Formula	Symmetry	System	Method	Remark	Result	measured
Ti2N	P-3m1	no spin	r2SCAN+rVV10	-	volume 12 Å³ per atom	Ti2N (I41/amd): volume = 12.58 Å³/atom (diffraction)
monoclinic aluminum niobate	-	-	r2SCAN+rVV10	or more	electron mass in the heaviest direction 50 mₑ	-